* NiAs-type SnAu: OFR2 density of states within about 0.4 eV of the Fermi energy 0.333 states/eV per atom
* monoclinic CdSrBaB<sub>2</sub>O<sub>6</sub> (space group Cm, #8): PBEsol min. optical phonon freq. at Γ (imag. as negative) 83.79 1/cm, average electronic part of the relative permittivity 3.575, long-wavelength refractive index n<sub>∞</sub> averaged over polarisation directions 1.891
* rhombohedral gallium oxide (Ga<sub>2</sub>O<sub>3</sub>) (space group R-3, #148): r2SCAN+D3(BJ)-ATM (remark: without LO-TO splitting) highest Γ-point phonon frequency 696 1/cm [expt.: Ga2O3 (monoclinic beta, C2/m): highest zone-centre phonon 766.7 cm⁻¹ (single crystal, 300 K, Raman scattering)]
* tetragonal Ru-Ni-Ag compound Ru<sub>2</sub>Ni<sub>3</sub>Ag (space group P4/mmm, #123): PET-OMat-S (machine-learned potential) E<sub>form</sub> 0.17 eV/atom
* tetragonal ordered Hf<sub>0.5</sub>Zr<sub>1.5</sub>Cu (space group P4mm, #99): PBEsol (remark: without LO-TO splitting) highest Γ-point phonon frequency 211 1/cm
* orthorhombic V-Pt compound V<sub>5</sub>Pt (space group Cmmm, #65): PBEsol B<sub>0</sub> 224 GPa
* tetragonal magnesium silver tin sulfide (MgAg<sub>2</sub>SnS<sub>4</sub>) (space group P-42m, #111): PBEsol electron band mass 0.12 m_e
* cubic Nb-Ir-Al compound Nb<sub>6</sub>IrAl (space group Pm-3, #200): PBEsol+DMFT largest lasting magnetic moment of any d shell in the paramagnetic regime 0.107 μB, largest unscreened (instantaneous) d-shell local moment 1.732 μB, ratio of the quasiparticle effective mass to the band mass 1.102
* chalcopyrite ZnGeAs<sub>2</sub>, biaxially strained by +3.6% in the (001) plane, cell otherwise fixed: HSE06 calculated minimum direct energy gap 0.433 eV, ΔE vs. the undeformed cell 26.36 meV atom⁻¹, average in-plane stress (σ<sub>xx</sub> + σ<sub>yy</sub>)/2 (tensile > 0) 4.800 GPa [expt.: unstrained ZnGeAs2 (chalcopyrite, I-42d): band gap 1.15 eV (300 K)]
* marcasite-type RuN<sub>2</sub>: SCAN atomic volume 9.0 Å3/atom
* CsCaP (space group P4/nmm), -0.5% biaxial strain in the (001) plane: optB88-vdW atomic volume 34.1 Å3/atom
* NbSiP (space group P4/nmm): PBEsol density of states within about 0.2 eV of the Fermi energy 0.226 states/eV per atom